Q: What does mBJ give for ZnCdGa₄O₈ [F-43m, no. 216] (2.5 GPa)?
A: The calculated band-gap energy is 4.1 eV.

Q: What does HSEsol give for Sn₂Re₂SeTe₇ [P3m1, no. 156]?
A: The calculated band-gap energy is 0.0 eV.

Task: estimate the r²SCAN+D3(BJ) result for In₈TeSSe₆ [Cm, no. 8] (-1.6% equibiaxial strain in (100)).
Answer: calculated band-gap energy 1.2 eV

Q: What does DFT (PBEsol) give for YAlO3 [R-3c] (+2.25% biaxial strain in the (0001) plane, other dimensions held)?
A: The calculated band-gap energy is 4.8 eV.

Q: What does DFT (r2SCAN) give for CaBaSn₂O₆ [Amm2, no. 38] (8 GPa)?
A: The calculated band-gap energy is 2.3 eV.

Task: estimate the DFT-LDA result for Ga3B3N4P2 [P3m1] (at 4.5 GPa).
Answer: calculated band-gap energy 0.0 eV

Task: estimate the hybrid DFT (HSE06) result for Sc2AlN3 [Immm].
Answer: calculated band-gap energy 1.6 eV

In experiments on Al3GaO6 (alloy, R-3c), the band gap is 7.88 eV (film, XPS energy-loss onset).
Q: What does GW (G₀W₀@PBE) give for Al3GaO6 [R3] (at 8 GPa)?
A: The calculated band-gap energy is 7.8 eV.

Task: estimate the hybrid DFT (HSE06) result for YSc₂InN₄ [P2/m, no. 10].
Answer: calculated band-gap energy 1.9 eV

Task: estimate the hybrid DFT (HSE06) result for InNbO4 [P-4m2].
Answer: calculated band-gap energy 3.4 eV

Task: estimate the DFT-LDA result for Ta₂VC₃ [I4/mmm, no. 139] (+1.5% (001) biaxial strain, out-of-plane dimension fixed).
Answer: calculated band-gap energy 0.0 eV

Q: What does r²SCAN+rVV10 give for InGaAsSb [Cm, no. 8]?
A: The calculated band-gap energy is 0.0 eV.

Q: What does DFT (PBE) give for PtNiAlAs [Pmn2₁, no. 31] (-0.75% equibiaxial strain in (001))?
A: The calculated band-gap energy is 0.0 eV.

Q: What does DFT (PBEsol) give for ZnCo3C [Pm-3m] (on the lattice of MgCo3C)?
A: The calculated band-gap energy is 0.0 eV.

Q: What does DFT (r2SCAN) give for Mn₂Sb₂Te₅ [P-3m1, no. 164] ([1-100], [0001] shear strain component = +3%)?
A: The calculated band-gap energy is 0.0 eV.

Q: What does LAK give for HfTi₃O₈ [C222, no. 21]?
A: The calculated band-gap energy is 2.8 eV.